DFT results

1. Cr5B3 (I4/mcm, #140), uniaxially strained by -2.4% along [001]: GGA-PBEsol density of states within about 0.4 eV of the Fermi energy 0.758 states/eV per atom
2. MgNi2O4 (Fddd, #70), at the lattice parameters of MgMn2O4: GGA-PBE mean distance to the closest neighbouring atom 1.939 Å, mean Ni-site bond distance (CN = 4) 1.920 Å
3. KLaSn2O6 (P4/mmm, #123), space group Cm before optimization: GGA-PBEsol heat of formation -2.20 eV atom⁻¹
4. Ti5Ge3 (P63/mcm, #193), under biaxial strain of +2% in the (0001) plane, other dimensions fixed: DFT-LDA density of states within about 0.4 eV of the Fermi energy 0.749 states/eV per atom
5. CSiO4 (P21, #4): GGA-PBE effective mass of electrons 0.85 mₑ
6. Co2Pd (P-3m1, #164), +0.75% (0001) biaxial strain: MEAM (force field) volume per atom 12.6 Å3/atom
7. AgV3O8 (P21/m, #11): PBE+U theoretical band gap on the k-point mesh, which may exceed the true gap (0 if below 0.1 eV) 1.16 eV
8. SnSiC2 (P3m1), -1% uniaxial strain along [0001]: RPBE theoretical band gap 0.87 eV
9. LiCuS (P63/mmc, #194), under biaxial strain of +3% in the (0001) plane, other dimensions fixed: GGA-PBE theoretical direct band gap 0.520 eV
10. rutile TiO2, uniaxially strained by +4.5% along [110]: GGA-PBEsol volume per atom 10.7 Å3/atom [lab value: unstrained TiO2 (P42/mnm): volume 10.40 Å³/atom (diffraction)]
11. NbSTe (P-6m2): DFT-LDA N(EF) 1.374 states/eV per atom
12. NiCuAl (P3m1, #156): GGA-PBE N(EF) 0.499 states/eV per atom, average electron speed at the Fermi level 5.218 10⁵ m/s
13. HgTe (F-43m, #216), uniaxially strained by +0.8% along [110]: MACE-MPA-0 (machine-learned potential) lowest ω_opt(Γ) (< 0 if imaginary) 94.88 cm⁻¹
14. rock salt ScAs (Fm-3m, #225): GGA-PBEsol heat of formation -1.46 eV atom⁻¹ [lab value: formation enthalpy -272.7 kJ/mol, or -1.413 eV/atom (NaCl type, 298 K)]
15. PtSe (Fm-3m, #225), at the lattice parameters of PdSe: GGA-PBEsol mean distance to the closest neighbouring atom 2.599 Å, mean Pt-site bond distance (CN = 6) 2.599 Å
16. fcc Ca, -3% [001] uniaxial strain, lateral dimensions fixed: SevenNet-0 (machine-learned potential) elastic strain energy 2.674 meV atom⁻¹, axial stress under uniaxial loading (tensile positive) -0.689 GPa
17. Bi2S3 (R-3m): PBE+D3(BJ) D_calc 6.708 g/cc, mean distance to the closest neighbouring atom 2.778 Å, cell length a 4.013 Å, cell length c 27.39 Å, average distance from the S site to its first coordination shell 2.848 Å [lab value: Bi2S3 (bismuthinite, Pnma): density 6.78 g/cm³ (natural mineral)]
18. PtRhAl4 (P4/mmm, #123): RPBE density of states within about 0.2 eV of the Fermi energy 0.430 states/eV per atom
19. NbTi3Si2Ge2 (Pmmm): r²SCAN cell length a 3.633 Å, cell length b 4.583 Å, cell length c 7.481 Å, D_calc 5.838 g/cc, mean distance to the closest neighbouring atom 2.600 Å, shortest bond length from Ti to its first coordination sphere 2.584 Å
20. ordered W0.5Mo0.5N (P3m1, #156), uniaxially strained by -0.5% along [11-20]: GGA-PBE theoretical band gap 0.00 eV
21. Ga2PAs (Pmn21), +2% biaxial strain in the (001) plane: PBE+D3(BJ) elastic strain energy 6.309 meV atom⁻¹, average in-plane stress (tensile positive) 2.284 GPa
22. HfTi2TaO8 (Imm2, #44): r²SCAN net magnetic moment μ 0.08 μB/atom
23. Ge2BiAsTe5 (P3m1, #156), ordered, space group P3m1, 10% unlike pairs: LAK theoretical band gap 0.00 eV
24. TiRh2Al (P4/mmm, #123): GGA-PBE lowest ω_opt(Γ) (< 0 if imaginary) 106.2 cm⁻¹